Formula  Symmetry  lab value  Theory  Remark  Result
C10H8 (naphthalene)  P21/c, monoclinic  optical gap = 3.9 eV (lowest singlet exciton)  HSE  -  calculated Eg^dir 3.98 eV
Ca3Y2Sb4  P41212, tetragonal  -  r²SCAN  -  calculated Eg^dir 0.93 eV
In4As2Se3  C2  -  r2SCAN+rVV10  -  calculated Eg^dir 0.52 eV
BiFeO3  P21  BiFeO3 (R3c): density = 8.4 g/cm³  HSE  -  calculated Eg^dir 3.75 eV; ρ_calc 7.59 g/cm^3
Cs2MnBr4 (cesium tetrabromomanganate(II))  P42/nnm, tetragonal  -  r²SCAN  -  calculated Eg^dir 3.87 eV
In2TeS5  P-1, triclinic  -  r2SCAN+rVV10  -  calculated Eg^dir 1.61 eV
CuFeRu2O6  C2/m, monoclinic  -  r2SCAN+U  -  calculated Eg^dir 0.33 eV
Na3TmSb2  Ia-3, cubic  -  HSE  4f levels left out  calculated Eg^dir 2.12 eV; calculated band-gap energy (incl. SOC) 1.87 eV